Calculated properties

Formula, Space group, System, Theory, Result, experiment
LiSrAlAs2, P2/m, -, DFT-HSE06, calculated least direct gap 1.17 eV, -
Sr3BiN, Pm-3m, -, r2SCAN+rVV10, magnetic moment 0.00 μB/atom, -
CuUBr4, C2/m, -, r2SCAN+rVV10, volume 30.6 Å³/atom, -
SrPd2Tl, R-3m, spin-unpolarized, DFT-r2SCAN, volume 24.3 Å³/atom, -
wurtzite zinc selenide, -, -, G0W0@r2SCAN, "calculated excess of the least direct gap over the band gap by G0W0, before the exciton 0.00 eV", -
LiNi2Be8B, R3m, -, DFT-r2SCAN, formation energy -0.19 eV/atom, -
Rh2Al3, P-3m1, -, DFT-r2SCAN, volume 15.3 Å³/atom, -
LuFeB4, Cmmm, -, DFT-r2SCAN, formation energy -0.62 eV/atom, -
CaY3ON3, P4/mmm, -, DFT-r2SCAN, formation energy -2.25 eV/atom, -
Cs4Au2(CN)Cl, R3m, -, r2SCAN+rVV10, volume 32.4 Å³/atom, -
WSeICl2, Immm, -, r2SCAN+rVV10, calculated band gap 1.28 eV, -
ReNF, I4/m, -, "PBE, from the elastic constants", longitudinal sound speed of a polycrystal 3.92 km/s; shear sound speed of a polycrystal 1.95 km/s; Debye temperature from the elastic constants 262 K, -
K3TlV2O8, P-3m1, -, DFT-r2SCAN, formation energy -2.20 eV/atom, -
SrFe2O4, Cm, -, "a learned potential, on a structure that the potential relaxed and DFT didn't", "volume by a learned potential, on a structure that it relaxed and DFT didn't 14.37 Å³ per atom; formation energy by a learned potential, on a structure that it relaxed and DFT didn't -2.158 eV per atom; energy above rivals by a learned potential, on a structure that it relaxed and DFT didn't 50 meV per atom", SrFe2O4 (P21/c): volume = 14.32 Å³/atom (diffraction)
MgB2C2, Pnnm, -, DFT-r2SCAN, bulk modulus 147 GPa, -
TlCl, P63/mmc, -, DFT-r2SCAN, formation energy -1.16 eV/atom, TlCl (Pm-3m): formation enthalpy = -48.6 kcal/mol (298 K)
YPaO4, C2/m, -, DFT-r2SCAN, magnetic moment 0.00 μB/atom, -
TaCoNi, Imma, -, DFT-r2SCAN, density 13.07 g/cm³; energy above competing phases 82 meV/atom; cohesive energy 5.94 eV/atom; states at Fermi level 0.81 per eV per atom, -
Nb4MnB5, Cmcm, -, DFT-r2SCAN, volume 10.9 Å³/atom, -
Al2VO3(OH)3, Pnma, -, r2SCAN+U+rVV10, volume 7.7 Å³/atom, -
Sc2Zr3Si4, P21/c, -, DFT-PBE, magnetic moment 0.00 μB/atom, -
Y2ThS4, P4/mmm, -, DFT-r2SCAN, shear modulus 47 GPa; Young's modulus 121 GPa, -
half-Heusler ZrIrSb, -, -, evGW0, calculated band gap 1.90 eV, optical gap = 1.9 eV (diffuse reflectance)
Ba2SiS4 (barium thiosilicate), P21/m, -, DFT-r2SCAN, volume 27.3 Å³/atom, -
M'-yttrium tantalate, P2/c, -, r2SCANh, calculated band gap 5.49 eV, "optical gap = 5.1 eV (at an unstated temperature, from absorption and luminescence, on a powder)"
Ti2CuH2, I4/mmm, -, DFT-r2SCAN, volume 10.0 Å³/atom, -
V2MoO8, P1, -, r2SCAN+rVV10, density 2.99 g/cm³; energy above competing phases 106 meV/atom; cohesive energy 5.76 eV/atom, -
Co9In2Ga8, P4/mmm, -, DFT-r2SCAN, formation energy -0.14 eV/atom, -
Y5S7, C2/m, -, DFT-r2SCAN, volume 22.9 Å³/atom, -
LiSr2NiO6, Fm-3m, -, DFT-r2SCAN, magnetic moment 0.30 μB/atom, -
half-Heusler CrNiAs, -, -, DFT-r2SCAN, largest atomic moment 3.06 μB; magnetisation 0.81 T; size of the spin polarisation at Fermi level 88 %; lead of parallel spins over the best other order 136 meV per magnetic atom, "CrNiAs (P-62m): ordered moment = 1.25 μB (powder, for Cr, neutron diffraction), net moment = 0.37 μB/atom (at 4.2 K, from magnetisation, by an Arrott plot, on a polycrystal)"
YbOBr (ytterbium oxybromide), Pmmn, -, r2SCAN+D4, formation energy -2.83 eV/atom, -